First-principles data

CsKPtCl3Br3 in R3m by DFT-r2SCAN -> bulk modulus B 12 GPa
ordered InP₀.₅Sb₀.₅ in #115 by DFT-PBE -> bulk modulus B 46 GPa
ordered SnS₀.₂Te₀.₈ in #139 by PET-OMat-S (machine-learned potential) -> bulk modulus B 36 GPa
B20 RuGe in #198 by DFT (LDA) -> bulk modulus B 206 GPa
PbCuPF in #123 by DFT-PBEsol -> bulk modulus B 68 GPa
PbSnC2 in P-4m2 by DFT-PBEsol -> bulk modulus B 117 GPa
ordered W₀.₅Mo₀.₅N in #25 by DFT-PBEsol -> bulk modulus B 387 GPa
cubic PbHfO₃ in #221 by DFT-PBEsol -> bulk modulus B 186 GPa; vs lab value: PbHfO3 (orthorhombic perovskite, Pbam): bulk modulus 142 GPa
Th3Al2 in P4/mbm by PET-MAD-S 1.6 (machine-learned potential) -> bulk modulus B 56 GPa
HfPtS₄ in #10 by rVV10 -> bulk modulus B 41 GPa
MgMn₂O₄ in #70 by MACE-MPA-0 (machine-learned potential) (remark: doubtful) -> bulk modulus B 134 GPa; vs lab value: MgMn2O4 (tetragonal spinel, I41/amd): bulk modulus 156 GPa (high-pressure synchrotron powder XRD)
wurtzite HgTe, Cmc2₁ starting structure by MACE-MPA-0 (machine-learned potential) -> bulk modulus B 35 GPa; vs lab value: HgTe (zincblende, F-43m): bulk modulus 43 GPa